Simulation summary

| Crystal | Space group | Case | measured | Theory | Remark | Result |
|---|---|---|---|---|---|---|
| SrCu₂GeSb₂ | P3̄m1, trigonal | +2% (0001) biaxial strain, out-of-plane dimension fixed | - | TM | - | theoretical Eg 0.00 eV |
| KSrAs | P4/nmm, tetragonal | - | - | DFT-r2SCAN | - | conduction-band effective mass 0.26 m_0 |
| WTe₃ | Cmcm, orthorhombic | +5.4% shear, axes [001] and [100] | - | DFT (LDA) | - | theoretical Eg 0.00 eV |
| GeSi2O6 | C222 | -1.6% biaxial strain in the (001) plane | - | DFT-r2SCAN | - | lattice constant a 5.037 Å; lattice parameter b 8.881 Å; c-axis lattice parameter 5.768 Å; mass per unit volume 2.893 g/cm^3; mean nearest-neighbour distance 1.619 Å; shortest Si–X distance (X in the first shell) 1.602 Å |
| Ne | Im-3m | - | - | r²SCAN+D3(BJ) | doubtful: two programs disagree under rVV10 | volume 17.7 Å³/atom |
| cubic PbHfO₃ | Pm3̄m, cubic | - | PbHfO3 (Pbam): volume = 14.12 Å³/atom (diffraction) | DFT-r2SCAN | - | volume 14.0 Å³/atom |
| Ga₅Bi₂AsSb₂ | I4̄m2, tetragonal | - | - | PET-OMat-S (machine-learned potential) | - | lowest zone-center optical phonon frequency (negative if imaginary) 34.75 1/cm |
| ZrCoGe2 | P4/nmm | - | - | DFT-PBEsol | - | C33 189.7 GPa; C44 105.2 GPa; VRH Poisson's ratio 0.244; polycrystalline P-wave velocity 5.708 km/s; aggregate shear-wave velocity VS 3.320 km/s; Debye characteristic temperature from elastic data 438.7 K |